Simulation summary

At the r2SCAN+rVV10 level, orthorhombic IrV shows a ΔEf of -0.60 eV/atom.

At the HSE level, ZrNCl (zirconium chloronitride) (R-3m) shows a theoretical direct band gap of 3.18 eV. Experimentally, it has a smallest direct gap of 3.4 eV (at an unstated temperature, by optical absorption).

At the GGA-PBE level, Os₂Zr (P6₃/mmc) shows a net magnetic moment μ of 0.00 μ_B/atom.

At the GGA-PBE level, NiV(101) (P4/mmm) (spin-restricted) shows a WF of 4.81 eV.

At the r2SCAN+rVV10 level, AgIn2I3 (R-3) shows a net magnetic moment μ of 0.00 μ_B/atom.

According to VASP (PBE), NiSi2 on Si, type B, doped to 3 × 10²⁰ cm⁻³ has an electron SBH of 0.461 eV, a Fermi-level penetration into the slab's own bands of 0.00 eV, a common logarithm of the n-contact specific contact resistance of -8.90 Ω cm² and a log₁₀ ρc,p of -9.05 Ω cm².

At the r²SCAN level, Pr2Co2Si2I (P-4m2) (remark: 4f moments left out) shows a maximum local magnetic moment of 0.85 μB, a saturation magnetization of 0.00 T, an abs((N_↑ − N_↓)/(N_↑ + N_↓)) at EF of 0.0 % and a lowest energy among non-FM spin configurations, referenced to FM of -18.7 meV per magnetic atom.

At the r²SCAN level, AcPt₂Si₂ (P4/nmm) shows a density ρ of 11.64 g/cc, an energy relative to the most stable decomposition products of -67 meV atom⁻¹, a cohesive energy of 5.95 eV/atom and an electronic density of states at the Fermi level N(EF) of 0.51 per eV per atom.

According to HSE (33% exact exchange) defect energies in mass action, germanium-doped AlSb with a dopant concentration of 10^20.7 cm⁻³, grown at 900 °C and anion share 0 has a log10 of the free hole concentration p in cm⁻³ of 20.28 and a supersaturation expressed as a chemical potential difference of 0.238 eV.

At the r2SCAN+rVV10 level, OSe₂W(100) (P4/mbm) shows a surface energy γ of 0.80 J m-2.

At the DFT code (r2SCAN) level, niobium-doped WS₂ with a dopant concentration of 10^20.5 cm⁻³, annealed at 425 °C after growth at 1100 °C, an anion share of 0.75 and a hydrogen partial pressure of 10^−3.5 bar (remark: hydrogen from H2 or its compound with the anion, whichever gives it the lower chemical potential) shows a log10 of the free hole concentration p in cm⁻³ of 20.50, a decimal logarithm of the solubility in atoms per cubic centimetre of 20.84 and a supersaturation expressed as a chemical potential difference of -0.254 eV.

At the HSE level, PbAl₂O₄ (lead aluminate) (Ama2) shows a theoretical energy band gap of 4.93 eV.

At the r2SCAN+rVV10 level, CaN(401) (C2/m) shows a surface energy γ of 0.94 J m-2.

According to r²SCAN, PbBiVO5 (C2/m) has a ΔEf of -1.94 eV/atom.

At the PET-MAD level, the (113) surface of V3Zn2Ga2Al5 (P4/mmm) shows a MLIP transition-state energy for H₂ dissociation on MLIP-relaxed structures of -0.63 eV, a ΔE_ads of undissociated H₂ (relaxed and computed with an ML potential) of -0.84 eV and a MLIP energy of adjacent coadsorbed H₂ fragments (MLIP-relaxed structures) of -1.12 eV.

According to r²SCAN, CaPd₆Y (P4/mmm) has a density ρ of 9.28 g/cc, an energy relative to the most stable decomposition products of 27 meV atom⁻¹, a cohesive energy of 4.55 eV/atom and an electronic density of states at the Fermi level N(EF) of 0.65 per eV per atom.